Computed values

Crystal	Space group	Case	Method	Remark	Result	lab value
tetragonal LiY2Si2	P4/mbm	-	MACE-MPA-0 (machine-learned potential)	-	formation energy from the elements -0.7 eV per atom	-
NiO	R-3m	+3% biaxial strain in the (11-20) plane	MS2	doubtful	orientationally averaged effective hole mass (harmonic average) 0.787 m0	unstrained NiO (rocksalt, Fm-3m): hole mass = 6 m_e
trigonal Se	P3221	+3% uniaxial strain along [11-20]	PBE+D3(BJ)	-	mean ε_trans -0.710 %	-
Lu6AuIn	Pm-3	-	DFT-PBE	-	formation energy from the elements -0.2 eV per atom	-
CsCl-type MgAu	-	-	PET-MAD-S 1.6 (machine-learned potential)	-	mean atomic volume 18 Å3/atom	volume = 17.48 Å³/atom (diffraction)
orthorhombic SrYCoO4	Cmmm	Amm2 configuration, 67% heteroatomic pairs	DFT-PBEsol	-	mean atomic volume 12 Å3/atom	-
trigonal ZrPCl	P3m1	+1.2% biaxial strain parallel to (0001)	DFT (LDA)	-	total energy per atom referenced to zero strain 2.552 meV/atom; average in-plane stress (tensile positive) 1.517 GPa	-
cubic Rb3Bi	Fm-3m	-	PET-OMat-S (machine-learned potential)	-	mean atomic volume 48 Å3/atom	-
YGaN2	P3m1	+2.4% biaxial strain in the (0001) plane, other dimensions held	hybrid DFT (HSE06)	doubtful: it includes the strain energy of another functional's geometry	total energy per atom referenced to zero strain 10.17 meV/atom	-
cubic LuFe2	Fd-3m	-	DFT-PBEsol	-	net magnetization 0.9 Bohr magnetons per atom	saturation moment per atom = 0.99 μB (C15)
orthorhombic W3MoO12	Pmm2	-	DFT-PBEsol	doubtful	orientationally averaged effective hole mass (harmonic average) 1.626 m0	-
monoclinic Ta2NbTe6	Cm	-0.75% biaxial strain parallel to (100)	PBE+D3(BJ)	-	mean density of states in a window of roughly ±0.2 eV centred on EF 0.375 states/eV per atom; total energy per atom referenced to zero strain 0.723 meV/atom; average in-plane stress (tensile positive) -0.672 GPa	-
rhombohedral Ta7Fe6	R-3m	+1.6% (0001) biaxial strain, out-of-plane dimension fixed	EAM (force field)	-	total energy per atom referenced to zero strain 9.210 meV/atom; average in-plane stress (tensile positive) 6.221 GPa	-
NaBiO2	C2/c	-	DFT (r2SCAN)	-	calculated minimum vertical band gap 1.526 eV	-
tetragonal PdAuPb4	I422	+1.2% biaxial strain parallel to (001)	DFT-PBE	doubtful	total energy per atom referenced to zero strain 1.644 meV/atom	-
Ta2CrSi6	C222	-	DFT-PBE	-	mean atomic volume 14 Å3/atom	-
tetragonal Li2CrF6	P42/mnm	uniaxial [001] strain of +1%	vdW-DF-C09	-	largest atomic spin magnetic moment 1.837 μB	-
rhombohedral H3Cu2O3Cl	R-3m	-	SevenNet-l3i5 (machine-learned potential)	-	mean atomic volume 11 Å3/atom	volume = 10.50 Å³/atom (diffraction)
rhombohedral PbSiP2	R3m	-	rev-vdW-DF2	-	formation energy from the elements 0.1 eV per atom	-
RuCoNiGe6	P3m1	-	DFT-PBEsol	-	mean density of states in a window of roughly ±0.2 eV centred on EF 0.457 states/eV per atom	-
NbPtS4	P2/m	-	DFT (LDA)	-	mean density of states in a window of roughly ±0.2 eV centred on EF 0.609 states/eV per atom	-
SnPtSe4	-	sheet, +2% in-plane biaxial strain	DFT-PBEsol	-	electron affinity χ 4.7 eV	-
Rb2LiGdCl6	Fm-3m	-	PBE+U	-	a-axis length 10.53 angstrom	-
tetragonal CaCdF4	P4/mmm	-0.8% biaxial strain parallel to (100)	hybrid DFT (HSE06)	-	calculated band gap 6.2 eV	-